Mg3CuLuS5 [P3m1] | HSEsol | calculated E_g (direct): 2.26 eV | calculated density: 4.29 g/cm3 | energy relative to competing phases: 51 meV per atom
ZnLi2GeS4 [I-4] | r²SCAN | calculated density: 2.91 g/cm3 | energy relative to competing phases: -22 meV per atom | atomization energy per atom: 3.58 eV atom⁻¹ [measured: ZnLi2GeS4 (α, orthorhombic): density 2.922 g/cm³ (X-ray density)]
RuO5P [P4/n] | r²SCAN | maximum magnetic moment on an individual atom: 1.16 Bohr magnetons | μ_0M: 0.00 T | lowest energy among non-FM spin configurations, referenced to FM: -233 meV per magnetic atom
SnPbSe2 [R3m] | HSE06 | calculated energy band gap: 0.40 eV
ScCuBaS3 [P2_1/m] | HSEsol | enthalpy of formation: -1.87 eV atom⁻¹
In2NaRbTe4 [I422] | HSE06 | calculated E_g (direct): 1.87 eV
PbNiO3 (lead nickelate) [R3c] | r2SCAN+rVV10 | calculated energy band gap: 0.00 eV
Tl4SI2 [C2/m] | rev-vdW-DF2 | calculated energy band gap: 0.81 eV
FeVAs2 [P2_1/m] | r²SCAN | average volume per atom: 15.2 Å3/atom
Mg3Hf2Ta2S8 [Cm] | r²SCAN | calculated density: 6.63 g/cm3 | energy relative to competing phases: 67 meV per atom | atomization energy per atom: 5.30 eV atom⁻¹
LiZnN (lithium zinc nitride) [Pnma] | HSE06 | calculated energy band gap: 1.94 eV [measured: LiZnN (F-43m): band gap 1.91 eV (at an unstated temperature)]
SrLaNbVO6 [Pc] | r²SCAN | calculated E_g (direct): 0.80 eV
Ag2YLuSe4 [Imma] | r2SCAN+rVV10 | calculated density: 7.04 g/cm3 | energy relative to competing phases: 37 meV per atom | atomization energy per atom: 4.62 eV atom⁻¹
AuAg3O2 [R-3m] | r2SCAN+rVV10 | average volume per atom: 17.4 Å3/atom
pyrite iron disulphide [Pa-3] | PBE | calculated density: 5.05 g/cm3 | energy relative to competing phases: 10 meV per atom | atomization energy per atom: 4.20 eV atom⁻¹ [measured: density 5.016 g/cm³ (pyrite, 298 K), cohesive energy 1152.1 kJ/mol (298.15 K, atomisation enthalpy at 298 K)]
KCaCl3 [R-3] | G0W0 from r2SCAN | lowest direct E_g^QP (G0W0 from r2SCAN): 8.83 eV | direct QP gap minus fundamental QP gap (G_0W_0 from r2SCAN): 0.00 eV
Bi2Pd [I4/mmm], compare: structure | PBEsol | volume V from the PBE functional revised for solids (PBEsol): 24.10 Å3/atom | PBEsol formation energy: -0.237 eV atom⁻¹ [measured: volume 24.46 Å³/atom (diffraction)]
Ca3Y2Th2Te10 [P-3m1], no spin | r2SCAN+rVV10 | average volume per atom: 35.7 Å3/atom
ordered AuI0.75Cl0.25 [Pmm2] | rev-vdW-DF2 | enthalpy of formation: -0.06 eV atom⁻¹
MoPt2-type Pt2V | r²SCAN | calculated density: 16.95 g/cm3 | DOS at E_F: 0.65 per eV per atom
PdF3 (palladium(II) hexafluoropalladate(IV)) [R-3] | r²SCAN | calculated density: 5.28 g/cm3 | energy relative to competing phases: -102 meV per atom | atomization energy per atom: 3.17 eV atom⁻¹
BiBO3 (bismuth orthoborate) [P2_1/c] | HSE06 | calculated energy band gap: 4.37 eV
Mn3RhC [Pm-3m] | r²SCAN | maximum magnetic moment on an individual atom: 2.98 Bohr magnetons | μ_0M: 0.00 T | abs((N_↑ − N_↓)/(N_↑ + N_↓)) at E_F: 0.0 % | lowest energy among non-FM spin configurations, referenced to FM: -178 meV per magnetic atom
RuGdB2 [Pnma] | r²SCAN | net spin moment: 1.66 μB/atom